First-principles data

| Compound | Space group | System | Functional | Remark | Result | experimental value |
|---|---|---|---|---|---|---|
| Ca2SnO4 | Pbam | P substituting for O (4-fold site), 1 in 16 | r2SCANh | - | calculated widest gap in the density of states around EF 1.419 eV; calculated HOMO-LUMO gap 1.419 eV; net spin magnetization integrated over the cell 1 Bohr magnetons; highest spin magnetic moment among all atomic sites 0.533 Bohr magnetons | undoped Ca2SnO4 (Pbam): band gap = 5.05 eV |
| GeO8P2Sr | No. 15 | - | DD-RSH-CAM | - | calculated widest gap in the density of states around EF 9.236 eV; calculated HOMO-LUMO gap 9.236 eV | - |
| delafossite CuO2Sc | No. 166 | As_O, 12.5% As doping | HSE06 | doubtful: the run may have ended in a false, metastable or unconverged electronic or spin state | calculated widest gap in the density of states around EF 1.593 eV; calculated HOMO-LUMO gap 0.000 eV | undoped CuO2Sc (3-layer polytype, R-3m): optical gap = 3.88 eV (powder, UV-vis absorption spectra) |
| Ag5F8La | No. 119 | Cu_Ag (site 2 of 2), site fraction 1/10 | DSH | - | calculated widest gap in the density of states around EF 3.833 eV; calculated HOMO-LUMO gap 3.833 eV | - |
| Al6InP7 | No. 119 | - | HSE06 | - | calculated widest gap in the density of states around EF 2.155 eV; calculated HOMO-LUMO gap 2.155 eV | - |
| Br3Cu2HgI | No. 1 | Te_I, site fraction 1/5 | DD-RSH-CAM | doubtful | calculated widest gap in the density of states around EF 1.370 eV; calculated HOMO-LUMO gap 1.370 eV | - |
| Pb6SSe4Te | No. 1 | S_i×, 36-site supercell | HSE06 | - | calculated widest gap in the density of states around EF 0.705 eV; calculated HOMO-LUMO gap 0.705 eV | - |
| C6Cs2FeMgN6 | No. 225 | Vac_N×, 32-site supercell | r2SCAN | - | calculated widest gap in the density of states around EF 1.688 eV; calculated HOMO-LUMO gap 0.821 eV | - |
| wolframite-type gallium orthotantalate | - | Ag_Ta, site fraction 1/8 | mBEEF | - | calculated widest gap in the density of states around EF 2.700 eV; calculated HOMO-LUMO gap 1.122 eV | undoped GaTaO4 (P2/c): band gap = 4.61 eV (powder, diffuse reflectance) |
| MgNb2O8Zr | No. 5 | Mg_Nb× (site 2 of 2), 24-site supercell | r2SCAN+rVV10 | - | calculated widest gap in the density of states around EF 2.751 eV; calculated HOMO-LUMO gap 0.000 eV | - |
| Al3C3Y | No. 194 | - | HSE06 | - | calculated widest gap in the density of states around EF 0.605 eV; calculated HOMO-LUMO gap 0.605 eV | - |
| ordered Sn0.6Ge0.4Se2 | No. 2 | - | HSE06+D3(BJ) | - | calculated widest gap in the density of states around EF 0.783 eV; calculated HOMO-LUMO gap 0.783 eV | - |